## AgTaO3 [R-3c]
r2SCAN meta-GGA results
volume: 12.2 Å³/atom
experiment: AgTaO3 (R3c): volume 12.10 Å³/atom (diffraction)

## ordered Ta0.5Nb0.5N [P-6m2], -2% uniaxial strain parallel to [0001]
WC results
remark: doubtful
average DOS within approximately ±0.2 eV of the Fermi level: 0.086 states/eV per atom

## ordered SnS1.8Se0.2, 2D sheet, ε_biax = +3% in plane
DFT (PBE) results
calculated band gap: 1.31 eV

## rutile-type tungsten dioxide, -2% (110) biaxial strain
DFT (PBEsol) results
average DOS within approximately ±0.2 eV of the Fermi level: 0.217 states/eV per atom
mean in-plane normal stress in the tension-positive convention: -18.04 GPa

## Ga2AlN3 [Imm2], +2% uniaxial strain parallel to [010]
r2SCAN+rVV10+SOC results
calculated band gap: 2.86 eV
experiment: Ga2AlN3 (alloy, P63mc): band gap 4.09 eV (film, photoluminescence peak)

## LiCuCl2 [R-3m], external pressure of 6 GPa
MACE-MPA-0 (machine-learned potential) results
volume: 15.3 Å³/atom

## Ga2AlPAs2 [P3m1], +1.5% (11-20) biaxial strain
DFT (PBEsol) results
remark: doubtful
ε_∞ (isotropic average): 11.72
long-wavelength index of refraction (isotropic average): 3.423

## Ga3AlO6 [Cm], -0.5% biaxial strain in the (001) plane
DFT (PBEsol) results
calculated min. direct gap: 2.739 eV
experiment: Al0.5Ga1.5O3 (alloy, monoclinic beta, C2/m): band gap 5.15 eV (film, XPS energy loss onset)

## MgCr2O4 [Fd-3m], -2.4% uniaxial strain along [111]
SCAN results
remark: not the ground state
magnetization M: 0.86 μB/atom

## MgGeO3 (magnesium metagermanate) [Cm]
HSE06@PBE results
calculated band gap: 1.73 eV
experiment: MgGeO3 (Pbca): optical gap 5.68 eV (polycrystal, 295 K, diffuse reflectance)

## Ga4Al4N7P [Cm], -2.4% (010) biaxial strain
DFT (PBEsol) results
unit-cell edge length a: 21.24 angstrom
cell parameter along the b axis: 3.283 angstrom
cell length c: 5.468 angstrom
mass per unit volume: 4.646 g cm⁻³
average distance from each atom to its closest neighbor: 1.906 angstrom
minimum distance from Ga to its nearest neighbors: 1.935 angstrom

## ordered Sn0.75Ge0.25O2 [Immm], +1% (100) biaxial strain
HSE06@PBE results
calculated band gap: 2.69 eV

## Ni3Au2Cd3 [Pmmm], +1.6% (001) biaxial strain, out-of-plane dimension fixed
DFT (PBE) results
average distance from each atom to its closest neighbor: 2.774 angstrom
minimum distance from Ni to its nearest neighbors: 2.739 angstrom
longest center-to-vertex distance in the Ni coordination polyhedron: 2.975 angstrom

## CuCoTiO4 [Imma], -1.5% biaxial strain in the (001) plane
DFT (PBEsol) results
unit-cell edge length a: 5.713 angstrom
cell parameter along the b axis: 5.827 angstrom
cell length c: 8.197 angstrom
mass per unit volume: 5.705 g cm⁻³
average distance from each atom to its closest neighbor: 1.935 angstrom
minimum distance from Ti to its nearest neighbors: 1.967 angstrom

## InGa4AlN6 [P3m1]
SevenNet-l3i5 (machine-learned potential) results
elastic stiffness coefficient c44: 70.90 GPa
Poisson's ratio (Voigt–Reuss–Hill average): 0.281
theoretical Vickers hardness (H_v, empirical model): 12.65 GPa
polycrystalline longitudinal elastic wave velocity v_l: 6.932 km s⁻¹
aggregate shear-wave velocity V_S: 3.829 km s⁻¹
θ_D from elastic constants: 551.4 K

## 2H-silicon, -0.5% (10-10) biaxial strain
SCC-DFTB (tight binding) results
volume: 20.2 Å³/atom
experiment: unstrained Si (Fd-3m): volume 20.02 Å³/atom (298 K, diffraction)

## ScRe5Sn2C2 [I4/mmm]
PET-OMat-S (machine-learned potential) results
minimum optical phonon frequency ω_min at the Γ point (imaginary modes negative): -109.4 cm-1

## PbCdTe2 [R-3m], +1.2% uniaxial strain parallel to [0001]
DFT-LDA results
average DOS within approximately ±0.2 eV of the Fermi level: 0.155 states/eV per atom
⟨v_F⟩: 5.211 10⁵ m/s
strain energy: 0.573 meV/atom
uniaxial tensile stress (negative in compression): 0.528 GPa

## W4S5Se3 [Pm], Pm order with 55% unlike pairs
GFN1-xTB (tight binding) results
E_rel (reference: Pm ordering, 35% unlike pairs): -3.162 meV/atom

## high-temperature clinoenstatite (MgSiO3) [C2/c], +2% uniaxial strain along [001]
DFT (PBE) results
volume: 11.4 Å³/atom
experiment: unstrained MgSiO3 (Pbca): volume 10.42 Å³/atom (diffraction)

## YScH6O6 [P-6]
MACE-MPA-0 (machine-learned potential) results
remark: doubtful: the cell is unstable against strain in DFT
G_Hill: 20.22 GPa
Hill Young's modulus E_H: 55.63 GPa
elastic stiffness coefficient c11: 80.36 GPa
elastic stiffness coefficient c12: 52.04 GPa
elastic stiffness coefficient c13: 76.50 GPa
elastic stiffness coefficient c33: 189.2 GPa

## Co3Cu [P-3m1]
MEAM (force field) results
remark: without LO-TO splitting
highest Γ-point phonon frequency: 267 cm-1

## NaSrNbBiO6 [F-43m]
r2SCAN meta-GGA results
volume: 14.3 Å³/atom

## LaPd5 [P6/mmm]
DFT-LDA results
remark: doubtful: the average over energy may be far from the value at the Fermi level itself, and can even change the other way
average DOS within approximately ±0.2 eV of the Fermi level: 0.804 states/eV per atom

## Mg2CdSn5O8 [Pm]
PBE+D3(BJ) results
calculated min. direct gap: 1.031 eV

## La2MnFeO6 [P4/mmm]
DFT (PBE) results
average DOS within approximately ±0.2 eV of the Fermi level: 0.310 states/eV per atom
spin polarisation of the electronic states near the Fermi level: -42.88 %

## ordered Mg0.5Zn0.5F2 [Cmmm]
PET-MAD-S 1.6 (machine-learned potential) results
remark: without LO-TO splitting
highest Γ-point phonon frequency: 522 cm-1

## GaAlPAs [Pmm2], -1.6% uniaxial strain parallel to [010]
PET-OMAD-S (machine-learned potential) results
volume: 21.3 Å³/atom

## ScInN2 [R-3m]
DFT (PBE) results
orientationally averaged effective hole mass (harmonic average): 0.421 m₀
G_Hill: 111.1 GPa
Hill Young's modulus E_H: 276.4 GPa
elastic stiffness coefficient c11: 354.1 GPa
elastic stiffness coefficient c12: 102.5 GPa

## Ba2TiSnO6 [Pmm2], external pressure of 6 GPa
revPBE results
electron band mass: 0.35 m₀

## BaSrZr2O6 [Imm2]
DFT (PBE) results
unit-cell edge length a: 5.934 angstrom
cell parameter along the b axis: 8.348 angstrom
cell length c: 5.940 angstrom
mass per unit volume: 5.682 g cm⁻³
average distance from each atom to its closest neighbor: 2.219 angstrom

## ZrWO5 [Amm2]
DFT (PBE) results
calculated min. direct gap: 0.473 eV